Calculated properties

r2SCAN run on Al4BP5 (I-4m2) finished: cell volume per atom = 18.6 Å³ per atom
PBEsol run on BeAg2GeS4 (I-4) finished: cell volume per atom = 19.2 Å³ per atom
MACE-MPA-0 (machine-learned potential) run on CoCdMgAs₂O₈ (P1) finished: cell volume per atom = 13.5 Å³ per atom
PBEsol run on Hf₃Si₂GeN₈ (Cm), P = 10 GPa finished: cell volume per atom = 10.4 Å³ per atom
LAK run on lead strontium scandium oxide PbSrSc₄O₈ (P-31m) finished: cell volume per atom = 17.0 Å³ per atom
r2SCAN run on Fe3Pt12Al (P4/mmm) (remark: not the ground state) finished: cell volume per atom = 14.7 Å³ per atom
PET-OMat-S (machine-learned potential) run on tetragonal YSi₂ finished: cell volume per atom = 19.3 Å³ per atom; vs measured: YSi2 (P6/mmm): volume = 17.53 Å³/atom (diffraction)
PET-OMat-S (machine-learned potential) run on zirconium molybdenum antimonide Zr₂MoSb (P4/mmm) finished: cell volume per atom = 20.5 Å³ per atom
PBE+U run on Ag2CrO3 (Pnna) finished: cell volume per atom = 12.6 Å³ per atom
LDA run on yttrium indium sulfide Y₄InS₃ (I4/mmm) finished: cell volume per atom = 21.7 Å³ per atom
SevenNet-0+D3(BJ) (machine-learned potential) run on CS2 (Pbcn) (remark: doubtful: it relaxed to a cell whose proportions differ from the given one's by over 8%) finished: cell volume per atom = 28.9 Å³ per atom
rev-vdW-DF2 run on AsOF (P21) finished: cell volume per atom = 16.5 Å³ per atom
PET-OMAD-S (machine-learned potential) run on Zn4Hg3Se3Te4 (R3m) finished: cell volume per atom = 28.2 Å³ per atom
SevenNet-l3i5 (machine-learned potential) run on Co₅PdCu₂ intermetallic (R3m) finished: cell volume per atom = 11.8 Å³ per atom
MS-B86bl run on SrCuSb (P4/nmm) finished: cell volume per atom = 25.9 Å³ per atom
PBEsol run on SC16 GaAs (Pa-3) finished: cell volume per atom = 20.8 Å³ per atom; vs measured: GaAs (F-43m): volume = 22.59 Å³/atom (diffraction)